Computed values

Q: What does DD-RSH-CAM give for LaAuO2 (P2/c)?
A: The calculated VBM–CBM gap is 2.71 eV.

Q: What does MACE-MPA-0 (machine-learned potential) give for USbTe (P4/nmm)?
A: The ΔEf is -0.56 eV per atom.

Task: estimate the rev-vdW-DF2 result for WNbS4 (P-6m2).
Answer: atomic volume 18.6 Å³/atom

Q: What does GGA-PBEsol give for cristobalite-type GeO2 (P41212)?
A: The orientationally averaged effective hole mass (harmonic average) is 2.703 mₑ.

Q: What does HSEsol give for ScHBr2 (P63/mmc)?
A: The calculated VBM–CBM gap is 3.44 eV.

Q: What does optPBE-vdW give for Au2MnRhS4 (P2/c) (2 + 2 superlattice)?
A: The magnetic moment per atom is 0.25 μB per atom.

Q: What does MS-B86bl give for IrNi4 (I4/m)?
A: The magnetic moment per atom is 0.54 μB per atom.

Q: What does HSE give for LaYMgGa (P4mm)?
A: The calculated VBM–CBM gap is 0.00 eV.

Q: What does PET-OMAD-S+D3(BJ) (machine-learned potential) give for ZrTiSe2H2Br2 (R3m) ((1,1) superlattice)?
A: The atomic volume is 16.5 Å³/atom.

Q: What does GGA-PBEsol give for NbWB4 (R3m) ((1,1) superlattice)?
A: The ΔEf is -0.55 eV per atom.

Measurements on GaAs (F-43m) find a volume of 22.59 Å³/atom (diffraction).
Task: estimate the r²SCAN result for WZ GaAs.
Answer: atomic volume 22.7 Å³/atom

Q: What does LMBJ give for Be4CoAl (F-43m) (remark: doubtful: the gap is so narrow that the bands may be inverted)?
A: The electron effective mass m* is 3.81 mₑ.